Compound & Space group & Functional & Remark & Volume [Å³ per atom] & lab value \\
\hline
Rh$_{4}$Pt$_{5}$ & I4/mmm & r²SCAN & - & 15 & - \\
Sb$_{6}$Se$_{6}$TeS$_{2}$ & Cm & rev-vdW-DF2 & - & 27 & - \\
ScPdIn$_{2}$ & Cmcm & MACE-MPA-0 (machine-learned potential) & - & 21 & - \\
lutetium(III) phosphate & P4/nbm & r2SCAN+rVV10 & - & 10 & LuPO4 (I41/amd): volume 11.45 Å³/atom (diffraction) \\
Cu$_{4}$Ag$_{4}$Al & Cm & PET-OMat-S (machine-learned potential) & - & 15 & - \\
BaIrRh$_{2}$In$_{4}$ & C2/m & PET-OMat-S (machine-learned potential) & - & 23 & - \\
Si$_{8}$GeCSn$_{6}$ & Cm & PET-MAD-S 1.6 (machine-learned potential) & - & 24 & - \\
Li$_{3}$Hg$_{2}$In$_{3}$SeS$_{7}$ & P1 & SevenNet-0 (machine-learned potential) & - & 25 & - \\
MgCdSe$_{2}$ & R$\bar{3}$m & r²SCAN & - & 22 & - \\
MgScTi$_{4}$Co$_{6}$ & I4/mmm & r²SCAN & - & 14 & - \\
InGa3PSb3 & Amm2 & PET-OMAD-S (machine-learned potential) & - & 28 & - \\
Sr$_{2}$Zn$_{3}$Al & P$\bar{6}$m2 & PBEsol & - & 25 & - \\
Co2B & I4/mmm & HSE06 & - & 10 & Co2B (I4/mcm): volume 8.85 Å³/atom (diffraction) \\
In$_{4}$Al$_{2}$B$_{2}$Sb$_{7}$As & Imm2 & MACE-MPA-0 (machine-learned potential) & - & 29 & - \\
SnBi2As & C2/m & MACE-MPA-0 (machine-learned potential) & doubtful: it relaxed to a cell whose proportions differ from the given one's by over 8% & 29 & - \\
Al2Cu & P21/m & PBEsol & - & 14 & Al2Cu (I4/mcm): volume 14.96 Å³/atom (diffraction) \\
AlGa$_{3}$Se$_{2}$S$_{2}$Te$_{2}$ & P1 & HSE06 & - & 28 & - \\
Ba$_{2}$Ag$_{2}$AsSb & P$\bar{6}$m2 & r2SCAN+D3(BJ)-ATM & - & 29 & - \\
FeCoPt & Imm2 & PBEsol & - & 12 & - \\
Ba2NiB2O6 & C2/m & SevenNet-l3i5 (machine-learned potential) & - & 13 & - \\
tantalum monoboride & P2$_{1}$/m & PET-MAD-S 1.6 (machine-learned potential) & - & 11 & TaB (Cmcm): volume 11.21 Å³/atom (diffraction) \\
RbBaBr$_{3}$ & Pmmn & MACE-MPA-0 (machine-learned potential) & - & 42 & - \\
BiSb$_{5}$Se$_{4}$S$_{2}$Te$_{3}$ & P1 & HSE06+D3 & - & 29 & - \\
Sc$_{3}$SnS$_{2}$ & C2/m & r²SCAN & - & 20 & - \\
cadmium monoxide & Pm$\bar{3}$n & MACE-MPA-0+D3(BJ) (machine-learned potential) & - & 21 & CdO (Fm-3m): volume 12.94 Å³/atom (diffraction) \\
Ni$_{3}$Pd$_{2}$Ag$_{3}$ & C2 & MACE-MPA-0 (machine-learned potential) & - & 15 & - \\
Y$_{8}$FeSb$_{3}$Te$_{3}$Se & R$\bar{3}$m & r²SCAN & - & 29 & - \\
Cs2Tl2Te2Se & P-1 & r²SCAN & - & 44 & - \\
TiNiCu$_{2}$ & P2$_{1}$/m & r2SCAN+rVV10 & - & 12 & - \\
CsClF$_{2}$ & C2/m & r²SCAN & - & 28 & - \\
Ni$_{2}$InZn & I4/mmm & r²SCAN & - & 13 & - \\
Fe$_{6}$SiGe & P4/mmm & PBEsol & - & 11 & - \\